DFT results

Formula, Symmetry, System, measured, Functional, Remark, Atomic volume [Å³ per atom]
NNbZr, P4/nmm, -, -, SevenNet-l3i5 (machine-learned potential), -, 14.8
HgPb₃S₄, P4̄3m, -, -, r2SCAN, -, 33.2
AlHf₂Si₂, Immm, -0.8% (010) biaxial strain, -, r2SCAN, -, 16.4
AlCuIrPd, F4̄3m, +1% [110] uniaxial strain, -, GAM, -, 13.9
Au₂GeMgS₄, I4̄, -, -, MACE-MPA-0 (machine-learned potential), -, 22.5
RbMg4As3, P4/mmm, -, -, PET-OMat-S (machine-learned potential), -, 26.6
InB4N5, Imm2, at 1.5 GPa, -, GFN1-xTB (tight binding), doubtful: it relaxed to a cell whose proportions differ from the given one's by over 8%, 7.7
CdSeTe₂Zn₂, P2, -, -, Stillinger-Weber (force field), doubtful: it relaxed to a cell whose proportions differ from the given one's by over 8%, 26.5
BiMnRu₂, Immm, -, -, MACE-MPA-0 (machine-learned potential), -, 16.0
Ga2NP, Cm, -, -, r2SCAN+D3(BJ), -, 15.4
AgF₆GaSn, P3, -, -, PBEsol, -, 13.9
IrPt₃Rh₄, R3̄m, at a pressure of 1.5 GPa, -, r2SCAN, -, 14.3
CoPt₈, I4/mmm, -, -, HSE06, doubtful, 14.9
AgAsSc₂Se₂, I4̄m2, -, -, LDA, -, 26.0
MgSn2S2Se, Immm, -, -, mBEEF, -, 23.3
ScCuOS, R-3m, -, -, PBEsol, -, 13.3
sodium monosilicide (NaSi), P3m1, -, "NaSi (C2/c): volume = 24.23 Å³/atom (293 K, diffraction)", vdW-DF-cx, -, 26.4
AgCoS₂, R3̄m, -, -, HSE06, -, 17.2
B₄LaZr, P6/mmm, -, -, PBEsol, -, 11.7
Na₅PS, P4/mmm, -, -, SevenNet-l3i5 (machine-learned potential), -, 22.2
LaN₂Sc, P3m1, -, -, r2SCAN+SOC, -, 14.8
AuSiTiZn, Pmmm, -, -, HSE06, -, 15.2
Ba₃CaFe₂Se₉, P3m1, -, -, PBEsol, not the ground state, 26.7
Y3RhAl3Ge2, P-62m, -, -, GAM, -, 19.4
VSn2S5Se, P3m1, -, -, HSE06+D3(BJ), -, 20.7
AsLaMn, P4/nmm, -, -, r2SCAN+D3(BJ), doubtful, 22.1
Fe₈Ga, I4/mmm, -, -, r2SCAN, -, 12.0
N₃TaW₂, P4/mmm, -, -, optB86b-vdW, -, 11.9
Ga2Te5, I4/m, +2.4% uniaxial strain along [001], -, PBEsol, -, 30.6
AuBiS₂, R3̄m, +1.5% (0001) biaxial strain, -, PBEsol, -, 28.6
Ag₂CdGeSSeTe₂, Cm, -, -, rev-vdW-DF2, -, 29.0
Au₃Zn, Pm3̄m, -, Au3Zn (Cmce): volume = 16.26 Å³/atom (diffraction), PBEsol, -, 16.3